DFT results

VPt$_{2}$Si$_{3}$ in Pmc2$_{1}$, neutral Pt vacancy defect (Va$_{\mathrm{Pt}}$) (next to 2 Pt, 5 Si and 3 V), 24-atom cell, from the pure elements / DFT (LDA) / E$_{f}$: 2.8 eV
Ba$_{2}$ZrSnO$_{6}$ in P4/mmm / DFT (PBEsol) / calculated largest eigenvalue gap in the neighborhood of the Fermi level: 2.749 eV / calculated energy of the lowest unoccupied state relative to the highest occupied state: 2.749 eV [expt.: BaZr0.5Sn0.5O3 (alloy, Pm-3m): band gap 4.2 eV (UV-vis diffuse reflectance at room temperature)]
1T-PtSe2 in P-3m1, neutral Se-on-Pt antisite, 27-atom cell / optB88-vdW (remark: doubtful) / N(E) within ~0.4 eV of E$_{F}$: 0.318 states/eV per atom
CoAl$_{7}$ in P2/m / MEAM (force field) / lowest q = 0 optical phonon frequency ν$_{opt}$ (minus sign if imaginary): 98.31 1/cm
ThOs2Si2 in I4/mmm, (100) surface, 8.4 Å film / DFT (r2SCAN) / N(E) within ~0.2 eV of E$_{F}$: 0.631 states/eV per atom
KAu$_{5}$ in P6/mmm, Ba on the K site (BaK), 1 in 6 / DFT (PBE) / lattice parameter a: 5.815 Å / lattice constant c: 4.543 Å / average distance from the dopant site to its 18 nearest neighbors: 3.583 Å / relative change in volume per atom: 0.504 %
Ag$_{2}$CuSn in Pm, (010) slab, 16.0 Å film / DFT (PBEsol) / N(E) within ~0.2 eV of E$_{F}$: 0.314 states/eV per atom
monoclinic KO$_{3}$Cl in P2$_{1}$/m, (010) slab, 11.2 Å film / DFT (r2SCAN) / surface energy γ: 0.2 J/m^2